DFT results

Calculations on tetragonal ZnCdS2 in P-4m2 with DFT (r2SCAN) yield a formation enthalpy of -0.87 eV atom⁻¹. In the lab, LiBO2 (P21/c) shows an optical gap of 7.56 eV (vacuum-UV transmission cutoff). Calculations on monoclinic lithium metaborate in Cc with M11 yield a calculated band gap of 12.39 eV. With DFT-LDA, we obtain for Al2B3P4Sb in R3m a calculated band gap of 0.40 eV. With DFT (PBEsol), we obtain for rhombohedral Al6GaP4As3 in R3m an electron band mass of 0.32 m_0. With hybrid DFT (HSE06), we obtain for tetragonal Pb5C3Ge2 in I-4m2 a V/N of 23.3 Å³/atom. Calculations on monoclinic BaAuNaTeSe in P2 (-1.6% uniaxial strain along [010]) with DFT (r2SCAN) yield a unit-cell parameter a of 7.755 Å, a length of lattice vector b of 5.098 Å, a unit-cell parameter c of 8.650 Å, a theoretical density of 5.689 g/cc, an average nearest-neighbor distance of 2.754 Å and a shortest Na–X distance (X in the first shell) of 3.021 Å. With PET-OMAD-S (machine-learned potential), we obtain for Mg2Cd3ZnTe6 in C222 a B_0 of 39 GPa. With DFT (PBEsol), we obtain for cubic SnCoMn2 in F-43m (remark: doubtful) a V/N of 13.0 Å³/atom.